Formula	Space group	expt.	Functional	Formation energy [eV/atom]
AgBa2Sb	Amm2, #38	-	r2SCAN+rVV10	-0.81
Li13Si4	Pbam, #55	formation enthalpy -0.2539 eV/atom (powder, 298 K)	r²SCAN	-0.27
Pd4Ti3	I4/mmm, #139	-	r²SCAN	-0.58
In5Mg3Ba2	P-4m2, #115	-	r²SCAN	-0.46